{"formula": "Cs2Pb3Te3Cl2", "sg": "I4/mmm, no. 139", "xc": "r2SCAN+rVV10", "energy of formation [eV per atom]": -1.15}
{"formula": "CsAsSe2", "sg": "P21/c", "xc": "r2SCAN+rVV10", "net moment [μB per atom]": 0.00}
{"formula": "MgCu2Al", "sg": "P63/mmc", "xc": "r2SCAN, for the best-conducting or the mean polarisation", "remark": "above a zero of ε1 at 2.93 eV that is too damped to count", "energy of the lowest plasmon for the best-conducting or the mean polarisation [eV]": 14.56}
{"formula": "Cu2ZnGeO4", "sg": "Pmn2_1, no. 31", "xc": "r2SCAN+rVV10", "net moment [μB per atom]": 0.00}
{"formula": "Ti2In5", "sg": "Cmmm, no. 65", "xc": "DFT (r2SCAN)", "density [g/cm³]": 7.31, "energy above competing phases [meV/atom]": 98, "cohesive energy [eV/atom]": 3.21, "states at Fermi level [per eV per atom]": 0.56}
{"formula": "PbS", "sg": "Pnma", "measured": "PbS (Fm-3m): volume = 25.98 Å³/atom (200 K, diffraction)", "xc": "r2SCAN+rVV10", "volume [Å³ per atom]": 26.1}
{"formula": "SrZn2O3", "sg": "Cmc2_1, no. 36", "xc": "DFT (r2SCAN)", "static permittivity": 9.7}
{"formula": "Nd2LuC6", "sg": "I4/mmm", "xc": "a learned potential, quasi-harmonic to first order, on a structure that the potential relaxed and DFT didn't", "mean linear thermal expansion at 300 K by a learned potential [10⁻⁶/K]": 10.0, "mean linear thermal expansion from 300 to 1000 K by a learned potential [10⁻⁶/K]": 11.1, "mean Grüneisen parameter at 300 K by a learned potential": 1.50, "thermal pressure coefficient at 300 K by a learned potential [MPa/K]": 3.24, "thermal expansion along a at 300 K by a learned potential [10⁻⁶/K]": 13.7, "thermal expansion along b at 300 K by a learned potential [10⁻⁶/K]": 13.7}
{"formula": "Sr5Cu6ThO12", "sg": "C2/m, no. 12", "xc": "DFT (r2SCAN)", "energy of formation [eV per atom]": -2.09}
{"formula": "Cs2Nb3TcO12", "sg": "R3m, no. 160", "xc": "DD-r2SCANH with spin-orbit coupling", "computed band gap [eV]": 3.08}
{"formula": "zirconium tritelluride", "sg": "P2_1/m, no. 11", "xc": "r2SCAN+rVV10", "share of sunlight that a flat surface absorbs [%]": 57, "plasmonic quality −ε1/ε2 at 633 nm": 0.00, "reflectance at 633 nm [%]": 40}
{"formula": "NaBP2O7", "sg": "Aem2", "xc": "r2SCAN+rVV10", "net moment [μB per atom]": 0.00}
{"formula": "Ti2Si2N5", "sg": "R-3m, no. 166", "xc": "r2SCAN+rVV10", "energy of formation [eV per atom]": -1.54}
{"formula": "LiTlHPO3", "sg": "P3, no. 143", "xc": "hybrid DFT (HSE06)", "computed band gap [eV]": 5.07}
{"formula": "Li4TaAs3", "sg": "Ibca, no. 73", "xc": "hybrid DFT (HSE06)", "computed band gap [eV]": 1.47}
{"formula": "Rb2AgNbTe4", "sg": "Fddd, no. 70", "xc": "r2SCAN+rVV10", "computed band gap [eV]": 1.38}